crystal; space group; case; functional; result; experimental value
In3Ir; I4/mmm; -; DFT-r2SCAN; "density 9.56 g/cm³; energy above competing phases 43 meV/atom; cohesive energy 3.81 eV/atom; states at Fermi level 0.40 per eV per atom"; -
VO; Pbcm; double counting: following, kelvin: 600; PBEsol+DMFT at 600 K, paramagnetic; "paramagnet's gap by DMFT 1.3 eV; paramagnet's largest lasting local moment along one axis by DMFT 2.8 μB; largest instantaneous local moment along one axis by DMFT 2.88 μB"; -
Cs2TeF6; P-3m1; -; DFT-HSE06; theoretical least direct gap 5.21 eV; -
MnNaSi2O6; C2/c; -; r²SCAN+U+rVV10; net moment 0.40 μB per atom; -
TiAlAc2O6; Cmmm; -; r²SCAN+U; volume 12.3 Å³ per atom; -
AlAgY; P-62m; -; DFT-r2SCAN; net moment 0.00 μB per atom; -
Fe2NaF6; P-31c; -; r²SCAN+U; energy of formation -2.68 eV per atom; -
SnAlCuSe4; P222; -; DFT-r2SCAN; electronic permittivity by r2SCAN 8.57; -
cubic BaF2; Fm-3m; -; PBE0; "theoretical least direct gap 9.62 eV; density 4.88 g/cm³"; smallest direct gap = 11.0 eV (far-UV reflectance), density = 4.89 g/cm³ (printed as specific gravity)
GaHg2CuTe4; I-42m; -; DFT-HSE06; theoretical least direct gap 0.59 eV; -
BaAgF4; I4/mcm; -; DFT-PBE; energy of formation -2.53 eV per atom; -
MnAg2O4Cl; P4/nmm; -; r²SCAN+rVV10; net moment 0.00 μB per atom; -
BiCaNaI6; P312; -; vdW-DF-cx; volume 40.9 Å³ per atom; -
MoMnCl6; C2; -; DFT-r2SCAN; "density 2.96 g/cm³; energy above competing phases -8 meV/atom; cohesive energy 3.39 eV/atom"; -
FeNbGe; P-62m; -; DFT-r2SCAN; "density 8.36 g/cm³; energy above competing phases 9 meV/atom; cohesive energy 5.34 eV/atom; states at Fermi level 0.52 per eV per atom"; -
AuMgCa; Pnma; -; DFT-PBE; "density 6.02 g/cm³; cohesive energy 2.82 eV/atom; states at Fermi level 0.51 per eV per atom"; -
Ag5AsO4; I-4; -; DFT-r2SCAN; energy of formation -0.46 eV per atom; -
ThAl2SrO6; P4/mmm; -; TASK; theoretical excess of the least direct gap over the band gap in TASK 0.00 eV; -
LiCa3Mg; R-3m; -; r²SCAN+rVV10; "density 1.48 g/cm³; energy above competing phases 35 meV/atom; cohesive energy 2.03 eV/atom; states at Fermi level 0.75 per eV per atom"; -
InPb2TlSe4; Cmcm; -; r²SCAN+rVV10; theoretical band gap 0.72 eV; -
FeCrYSi2; P4/nmm; -; DFT-r2SCAN; energy of formation -0.55 eV per atom; -
LaSiBO5; P31; -; DD-r²SCANH with spin-orbit coupling; theoretical band gap 8.90 eV; -
cubic Laves phase Co2Y; -; -; DFT-r2SCAN; net moment 0.68 μB per atom; Co2Y (amorphous): saturation moment per atom = 1.07 μB (approximate, moment per Co atom)
ZnLaNTe; P63mc; -; DFT-r2SCAN; energy of formation -1.18 eV per atom; -